First-principles data

Within HSE06 hybrid DFT, ScNi2Zn (P4/mmm) (remark: doubtful: it includes the strain energy of another functional's geometry) is found to have an energy of formation of -0.41 eV/atom.
Mg2Pb3S3Se2 (11-20) (#160) (4.0 Å film) was studied in HSE06 hybrid DFT, where its mean distance to the nearest neighbour equals 2.585 Å, its distance between the film's outermost nuclei equals 2.162 Å and its shortest distance between two atoms equals 2.464 Å.
A neutral Se vacancy defect (next to 2 Mg, 3 Na and 1 Zr) in sodium magnesium zirconium selenide (Na2MgZrSe4) (#10) (32-atom cell) was studied in vdW-DF-C09, where its net spin moment of the cell equals 0.003 μB and its largest spin moment on one atom equals 0.001 μB.
A Si substitutional on S in zincblende ZnS (#216) (1 in 16) was studied in PBEsol+SOC, where its net spin moment of the cell equals 1.997 μB, its largest spin moment on one atom equals 0.337 μB and its largest orbital moment on one atom, in size equals 0.002 μB.
A substitutional Co atom in fcc Cu (6.25% Co) was studied in r2SCAN meta-GGA, where its spin polarisation near the Fermi level equals -9.46 %, its net spin moment of the cell equals 1.754 μB and its largest spin moment on one atom equals 1.861 μB.
An In substitutional on Ta in orthorhombic LaTaO4 (1 in 4) was studied in HSE06 hybrid DFT, where its lattice constant a equals 3.940 Å, its lattice constant b equals 14.56 Å, its lattice constant c equals 5.796 Å, its mean distance from the doped site to its 6 nearest neighbours equals 2.146 Å and its change in volume per atom equals 1.162 %.
A neutral Cd vacancy in CdHg3Se2Te2 (R3m) (32-atom cell, from the pure elements) was studied in PET-MAD-S 1.6 (machine-learned potential), where its defect formation energy equals 2.60 eV.
Within GGA-PBEsol, Sb substituting for Sn (5-fold site) in LaNiAuSn2 (Cmme) (1 in 12) is found to have a substitution energy of -0.12 eV.
Within r2SCAN meta-GGA, the (0 1 0) surface plane of indium aluminum nitride (In4AlN5) (#8) (6.9 Å film) is found to have an electron affinity of 4.46 eV.
Within r2SCAN meta-GGA, a Rh substitutional on Ti in ecandrewsite (ZnTiO3) (1 in 8) is found to have a lattice constant a of 5.086 Å, a lattice constant c of 13.91 Å, a mean distance from the doped site to its 6 nearest neighbours of 2.009 Å and a change in volume per atom of 0.294 %.
Within BEEF-vdW, Hf2WPt (Cmmm) is found to have a volume of 18.4 Å³/atom.
InGa2Sn intermetallic (#129) was studied in TM (remark: doubtful: it includes the strain energy of another functional's geometry), where its energy of formation equals 0.02 eV/atom.
The (1 0 1) surface plane of RhAu4 intermetallic (#87) (10.2 Å film) was studied in HSE06 hybrid DFT (remark: doubtful), where its density of states within about 0.2 eV of the Fermi level equals 0.393 states/eV per atom.
Within HSE06 hybrid DFT, a P substitutional on As in scandium cobalt arsenide (Sc2CoAs) (#38) (1 in 6) is found to have a substitution energy of -0.38 eV.
Pb substituting for Ti (site 1 of 3) in HfTi3Cr3N7 (R3m) (16.7% Pb) was studied in GGA-PBEsol, where its mean distance from the doped site to its 6 nearest neighbours equals 2.880 Å and its change in volume per atom equals 9.325 %.
A C substitutional on N (site 1 of 4) in hafnium zirconium nitride (HfZr6N7) (#139) (14.3% C) was studied in GGA-PBEsol, where its density of states within about 0.4 eV of the Fermi level equals 0.297 states/eV per atom.
The (1 1 0) surface plane of TiIrPdCu intermetallic (#216) (8.5 Å film) was studied in HSE12s (remark: doubtful: the cells may differ in a second way, such as a distortion that only some of them made, so their differences needn't come from the stated change), where its work function equals 4.43 eV.
cubic SrTiO3 (#221) was studied in GGA-PBEsol, where its calculated widest gap near the Fermi level equals 1.813 eV and its calculated gap between filled and empty levels equals 1.813 eV. When it is measured, the band gap is 3.2 eV (298 K).
The (11-20) surface plane of magnesium cadmium zinc selenide (Mg2CdZn2Se5) (#160) (4.1 Å film) was studied in GGA-PBEsol, where its electron affinity equals 3.48 eV.
A neutral Pt-on-La antisite in LaPt4Zn2Al (R-3m) (32-atom cell, from the pure elements) was studied in r2SCAN meta-GGA, where its defect formation energy equals 4.32 eV.
lanthanum cobalt carbide (LaCoC2) (#38) was studied in SevenNet-l3i5 (machine-learned potential), where its energy of formation equals -0.35 eV/atom.
BaMn2Bi2 intermetallic (#139) was studied in GGA-PBEsol (remark: not the ground state), where its lattice constant a equals 4.536 Å, its lattice constant c equals 13.23 Å, its density equals 8.113 g/cm³, its mean distance to the nearest neighbour equals 2.937 Å and its shortest distance between two atoms equals 2.760 Å. Experiment gives it a = 4.49, c = 14.687 Å (ThCr2Si2-type tetragonal, 300 K, powder XRD).
The (001) surface of Pb7Se6Te (C2/m) (9.6 Å film) was studied in r2SCAN meta-GGA, where its surface energy equals 0.29 J/m2.
The (11-20) surface plane of CoPt2Cu intermetallic (#160) (4.0 Å film) was studied in HSE06 hybrid DFT, where its calculated band gap equals 0.00 eV.
Within r2SCAN+D4, a neutral Cd vacancy defect in a sheet of cadmium iodide (CdI2) (36-atom cell, I-rich) (remark: doubtful: it includes the strain energy of another functional's geometry) is found to have a defect formation energy of 1.35 eV.
A Sn substitutional on Bi (site 2 of 2) in lanthanum scandium bismuth oxide (LaScBi2O6) (#146) (1 in 6) was studied in HSE06 hybrid DFT (remark: doubtful: it includes the strain energy of another functional's geometry), where its substitution energy equals 0.14 eV.
Sr5SSe4 (1 0 0) (#139) (8.7 Å film) was studied in HISS, where its ionization energy equals 4.93 eV.
Sr2Pt2Al3GaSi2 (#5) was studied in PET-OMat-S (machine-learned potential), where its shear modulus (Hill average) equals 42.93 GPa, its Young's modulus (Hill average) equals 110.1 GPa, its highest zone-centre vibration of the computed cell equals 331.8 cm⁻¹, its energy of mixing from SrPtAl2Si and SrPtGa2Si in the I4mm structure equals 1.749 meV/atom, its Poisson's ratio (Hill average) equals 0.282 and its longitudinal speed of sound in a polycrystal equals 4.693 km/s.
Within BLYP, the (0 0 1) surface plane of IrPd8 intermetallic (#139) (7.7 Å film) (remark: doubtful: it includes the strain energy of another functional's geometry) is found to have a surface energy of 1.16 J/m2.
Within r2SCAN meta-GGA, magnesium rhodium germanide (Mg2Rh3Ge2) (#166) is found to have a calculated band gap of 0.00 eV.
Within HSE06 hybrid DFT, Hf2Pd3Ag intermetallic (#99) (remark: doubtful: it includes the strain energy of another functional's geometry) is found to have an energy of formation of -0.79 eV/atom.
A neutral Mo vacancy defect in tantalum tungsten molybdenum nitride (Ta2W2MoN5) (#187) (40-atom cell) was studied in r2SCAN meta-GGA, where its density of states within about 0.4 eV of the Fermi level equals 0.321 states/eV per atom.